Computed values

Ge2N2O (space group Cmc21), ε_biax = -3% in the (010) plane / GGA-PBE (remark: doubtful) / hole eff. mass (directional harmonic avg.): 1.379 m₀ / strain energy: 18.06 meV atom⁻¹
Cl3Cs5Se (space group P-62m) / MACE-MPA-0+D3(BJ) (machine-learned potential) (remark: without LO-TO splitting) / highest phonon wavenumber at q = 0 (without LO–TO splitting): 183 1/cm
ordered Sn0.5Si0.5O2 (space group C2), ε_biax = -1.5% in the (100) plane / GGA-PBE / average electron effective mass: 0.63 m₀
SeTe11 (space group C2), ε_biax = +2% in the (001) plane / GGA-PBEsol / atomic volume: 32 Å3/atom
As3Mg2PPb2 (space group R3m) / PET-MAD-S 1.6 (machine-learned potential) / frequency of the lowest Γ-point optical mode (negative values denote imaginary frequencies): 26.70 1/cm
Ba3O9Ti2Zr (space group Pmm2), -2.4% [010] uniaxial strain / B3LYP / computed VBM–CBM gap: 4.0 eV
C3Mo2N4Ti5 (space group Cm), ε_biax = +3% in the (001) plane / MACE-MPA-0 (machine-learned potential) / strain energy: 31.21 meV atom⁻¹ / average in-plane normal stress (+ tensile, − compressive): 15.82 GPa
alpha-zirconium, +2% [11-20] uniaxial strain / EAM (force field) / atomic volume: 24 Å3/atom; vs measured: unstrained Zr (P63/mmc): volume = 23.28 Å³/atom (diffraction)
CN2Zr3 (space group C2/m) / GGA-PBE / atomic volume: 12 Å3/atom
I6MnO18Tl2 (space group R-3) / r²SCAN / net magnetization: 0.1 μ_B/atom
zinc thioindate, sheet / GGA-PBE (remark: doubtful) / electron work function: 6.8 eV
BiO2Y2 (space group I4/mmm), (001) in-plane biaxial strain of +1.5%, no out-of-plane cell relaxation / DFT-LDA (remark: doubtful) / DOS within ~0.2 eV of EF: 0.124 states/eV per atom
ClNSn (space group P3m1), -3% [1-100] uniaxial strain, lateral dimensions fixed / PBE+D3(BJ) / mean nearest-neighbor separation: 2.258 Å / min. Cl–1NN distance: 2.656 Å / largest Cl–ligand distance in the first coordination shell: 2.801 Å
Cs4S3Si3 (space group Fmm2) / SCAN / DOS within ~0.2 eV of EF: 0.258 states/eV per atom
InGa2SbBi2 (space group P3m1), +1.5% biaxial strain in the (0001) plane, other dimensions held / vdW-DF-cx / computed VBM–CBM gap: 0.0 eV
ordered MoS0.5Se1.5 (space group P-6m2), ε_biax = -0.5% in the (0001) plane / PBE+D3(BJ) / lattice constant a: 3.228 Å / cell length c: 25.18 Å / crystal density: 6.736 g cm⁻³ / mean nearest-neighbor separation: 2.483 Å / min. Mo–1NN distance: 2.409 Å / largest Mo–ligand distance in the first coordination shell: 2.526 Å
Bi2LuO6Y (space group P3m1) / GGA-PBEsol / average electron effective mass: 0.45 m₀
OsPb (space group P213) / GGA-PBEsol / GH: 31.52 GPa / Young's modulus (Voigt–Reuss–Hill average): 88.72 GPa / elastic stiffness constant C11: 207.9 GPa / elastic stiffness constant C12: 135.5 GPa / elastic stiffness constant C44: 28.74 GPa / VRH Poisson's ratio: 0.407
HfZrNb2N4 (space group Pmm2), -1% biaxial strain in the (001) plane / PET-OMat-S (machine-learned potential) / strain energy: 4.043 meV atom⁻¹ / average in-plane normal stress (+ tensile, − compressive): -5.760 GPa
Cu5Zn (space group P-3m1), +2.4% biaxial strain in the (11-20) plane, other dimensions held / GGA-PBEsol / DOS within ~0.2 eV of EF: 0.302 states/eV per atom / average in-plane normal stress (+ tensile, − compressive): 7.200 GPa
ordered Zr0.25Ti0.75O2 (space group P3m1) / GGA-PBE / lattice constant a: 6.054 Å / cell length c: 9.923 Å / crystal density: 1.913 g cm⁻³ / mean nearest-neighbor separation: 1.828 Å
Cd2PbSeTe2 (space group Cm) / r²SCAN (remark: doubtful) / average ε∞: 8.023 / zero-frequency electronic refractive index (directional average): 2.833
CuAlBr4 (space group Cmmm) / PET-OMAD-S+D3(BJ) (machine-learned potential) / atomic volume: 23 Å3/atom; vs measured: CuAlBr4 (P-42c): volume = 29.04 Å³/atom (293 K, diffraction)
AgAl3Ni (space group P3m1) / r²SCAN / atomic volume: 15 Å3/atom
ordered GaSe0.5S0.5 (space group P-6m2) / PBE+D3(BJ) / hole eff. mass (directional harmonic avg.): 0.304 m₀
hexagonal cadmium(II) telluride / BLYP / GH: 12.38 GPa / Young's modulus (Voigt–Reuss–Hill average): 32.88 GPa / elastic stiffness constant C11: 48.31 GPa / elastic stiffness constant C12: 25.45 GPa / elastic stiffness constant C13: 19.93 GPa; vs measured: CdTe (F-43m): shear modulus = 14 GPa (polycrystal, 298 K); CdTe (zincblende, F-43m): Young's modulus = 37 GPa
LiSe4Ti2 (space group Fd-3m), fixed LiTi2S4 cell / GGA-PBEsol / mean nearest-neighbor separation: 2.289 Å / avg. NN distance at the Se site (4 neighbors): 2.414 Å
AgTaW3 (space group Cm), -2% [001] uniaxial strain / PET-OMAD-S (machine-learned potential) / atomic volume: 16 Å3/atom
CoTi (space group Pm-3m) / AM05 (remark: doubtful) / bulk modulus B0: 199 GPa; vs measured: bulk modulus = 154 GPa
CrGe2La (space group Cmcm) / PET-OMat-S (machine-learned potential) / GH: 21.87 GPa / Young's modulus (Voigt–Reuss–Hill average): 59.91 GPa
Hf2O8SiTa (space group P-4m2), pressure: 1.5 GPa / GGA-PBEsol / DOS within ~0.4 eV of EF: 0.207 states/eV per atom
AsCd2Cl (space group R3m) / GGA-PBEsol / bulk modulus B0: 33 GPa